Calculated properties

With r²SCAN, we obtain for the Co-Pd compound Co₅Pd₂ (C2/m) (remark: doubtful: it includes the strain energy of another functional's geometry) a formation energy of 0.05 eV per atom.
Calculations on the barium calcium ruthenium selenide Ba₂CaRuSe₆ (I4/m) with LDA yield a net magnetic moment of 0.03 μB per atom.
Calculations on the magnesium aluminum boride Mg₃AlB₈ (P6/mmm) with PET-MAD-S 1.6 (machine-learned potential) yield a bulk modulus of 134 GPa.
With r²SCAN+D3(BJ), we obtain for LiH₄PCO₃ (P2₁/c) (+2.4% uniaxial deformation along [010]) a mean electron effective mass of 0.61 electron masses.
Measurements on TaN (P6/mmm) find a volume of 11.28 Å³/atom (diffraction). With optB88-vdW, we obtain for delta-TaN (Fm3̄m) a volume of 10.8 Å³ per atom.
With PBEsol, we obtain for FeCo2Se4 (C2/m) a density of states within about 0.2 eV of the Fermi level of 0.675 states/eV per atom, a spin polarisation near the Fermi level of -15.25 % and a largest spin moment on one atom of 0.968 μB.
Calculations on C₂₆H₈F₄N₄S₂ (P2₁/c) (1 GPa) with LDA (remark: doubtful: the gap is so narrow that the bands may be inverted) yield a mean electron effective mass of 1.91 electron masses.
Calculations on Ni2Cu (P-3m1) (+1.5% biaxial strain in the (0001) plane, other dimensions held) with PBEsol+DMFT yield a largest lasting moment of a d shell in the paramagnet of 0.303 μB, a largest instantaneous moment of a d shell of 1.023 μB and a mass enhancement of the quasiparticles of 2.258.
Calculations on the potassium sodium yttrium chloride KNa₂YCl₆ (R3) ((0001) in-plane biaxial strain of +3%) with MACE-MPA-0 (machine-learned potential) yield a volume of 30.6 Å³ per atom.
In the lab, TiSi2 (Fddd) shows a shear modulus of 115 GPa and a Young's modulus of 264 GPa (293 K). Calculations on hexagonal C40 TiSi₂ with PBEsol yield a density of states within about 0.2 eV of the Fermi level of 0.413 states/eV per atom, a shear modulus (Hill average) of 123.2 GPa, a Young's modulus (Hill average) of 292.2 GPa, an elastic constant C11 of 341.3 GPa, an elastic constant C12 of 58.32 GPa and an elastic constant C13 of 45.48 GPa.
With HSE06, we obtain for CoFeBi2O8 (Cmmm) (+2.25% biaxial strain in the (100) plane, other dimensions held) a largest spin moment on one atom of 2.455 μB.
With LAK, we obtain for Hf4MgN2Se (P-6m2) a density of states within about 0.2 eV of the Fermi level of 0.387 states/eV per atom.
With rVV10, we obtain for Pt₂VSe₅Te (P3m1) a formation energy of -0.37 eV per atom.
With r²SCAN, we obtain for Sn₂Pb₂AsSb₃ (C2/m) a density of 7.837 g/cm³, a mean distance to the nearest neighbour of 2.989 Å, a lattice constant a of 14.41 Å, a lattice constant b of 4.339 Å, a lattice constant c of 7.528 Å and a β of the conventional cell of 100.6 °.
Calculations on the Mo-Ru compound MoRu (R3̄m) with PBEsol yield a formation energy of 0.13 eV per atom.
With LDA, we obtain for CrIr2Ni9 (P4/mmm) a density of states within about 0.4 eV of the Fermi level of 1.716 states/eV per atom, a spin polarisation near the Fermi level of 12.87 % and a largest spin moment on one atom of 2.042 μB.
Calculations on the rubidium lead hafnium selenide Rb₂PbHfSe₄ (P2/m) with HSE06 yield a formation energy of -1.25 eV per atom.
With PET-MAD-S 1.6 (machine-learned potential), we obtain for Al₃InSbAs₃ (P3m1) ((0001) in-plane biaxial strain of +2%) an energy relative to the unstrained cell of 8.369 meV/atom and a mean in-plane stress, positive in tension of 2.528 GPa.
With MACE-MPA-0 (machine-learned potential), we obtain for TlLiNaPO₄ (I4̄) a formation energy of -2.13 eV per atom.
With PET-OMat-S (machine-learned potential), we obtain for Ag3CuAl4 (Pmmm) a shear modulus (Hill average) of 14.31 GPa, a Young's modulus (Hill average) of 40.74 GPa, a Poisson's ratio (Hill average) of 0.424, a longitudinal speed of sound in a polycrystal of 4.104 km/s, a transverse speed of sound in a polycrystal of 1.494 km/s and an elastic Debye temperature of 200.3 K.
With PET-OMat-S (machine-learned potential), we obtain for the Ti-Ni compound TiNi₃ (P2₁/m) (remark: without LO-TO splitting) a highest zone-center phonon frequency of 278 cm⁻¹.
With HSE06+D3(BJ), we obtain for BiScSeTe₂ (R3̄m) (remark: doubtful: it includes the strain energy of another functional's geometry) a formation energy of -0.92 eV per atom.
With HSE06, we obtain for Zr2GeC MAX phase (P63/mmc) (+1.5% biaxial strain in the (0001) plane) a calculated band gap of 0.00 eV.
Calculations on the W-Mo compound WMo₂ (P1̄) with MS1 yield a density of states within about 0.2 eV of the Fermi level of 0.530 states/eV per atom.
With PBEsol+DMFT, we obtain for the iron rhodium germanide Fe₂Rh₃Ge (P3̄m1) a largest lasting moment of a d shell in the paramagnet of 2.882 μB and a largest instantaneous moment of a d shell of 3.028 μB.
Calculations on ScY₆BN₈ (P2/m) with PBEsol yield a formation energy of -1.35 eV per atom.
Calculations on Li₆PO₅F (F4̄3m) with HSE06+BSE yield a binding energy of the lowest direct exciton of 1.691 eV, an energy of the lowest bright exciton of 5.587 eV, an onset of strong absorption (10 per μm) of 5.375 eV, a reflectance at 589 nm of 5.779 % and a refractive index at 589 nm of 1.633.
With LDA, we obtain for C₁₀H₆S₂ (P1̄) (0.5 GPa) (remark: doubtful) a hole mass (harmonic mean over directions) of 3.232 m_e.
Calculations on the Ni-Cu-Al compound NiCuAl₂ (Imm2) ((001) in-plane biaxial strain of +3%) with AM05 yield a density of states within about 0.2 eV of the Fermi level of 0.398 states/eV per atom and a mean Fermi velocity of 6.364 10⁵ m/s.
Calculations on the yttrium tungsten selenide Y₆WSe₁₂ (R3̄) with PET-OMAD-S (machine-learned potential) yield an elastic constant C44 of 26.75 GPa, a Poisson's ratio (Hill average) of 0.318, a longitudinal speed of sound in a polycrystal of 3.838 km/s, a transverse speed of sound in a polycrystal of 1.982 km/s and an elastic Debye temperature of 224.7 K.
With DD-RSH-CAM, we obtain for the scandium aluminum gallium nitride ScAl₆GaN₈ (P3m1) (+3.6% [0001] uniaxial strain, lateral dimensions fixed) a calculated smallest direct gap of 4.786 eV and a median energy of the optical transitions of 10.34 eV.
With r²SCAN, we obtain for RhPt7 (Fm-3m) a volume of 15.2 Å³ per atom.